BeCd5S5Se [Cm]
functional: HSE06@PBE
calculated band gap: 2.08 eV

Bi2InZr2Hf4 [Amm2]
functional: DFT (PBEsol)
calculated band gap: 0.00 eV

PbCdNaSb [F-43m]
functional: vdW-DF3-opt2
lowest optical phonon at the zone centre (negative if imaginary): 60.22 cm⁻¹

chalcostibite copper antimony disulfide [Pnma], under uniaxial strain of -3.6% in the [010] direction
functional: CHGNet 0.3.0+D3(BJ) (machine-learned potential)
remark: doubtful: it relaxed to a cell whose proportions differ from the given one's by over 8%
volume: 19.5 Å³ per atom
lab value: unstrained CuSbS2 (Pnma): volume 20.69 Å³/atom (diffraction)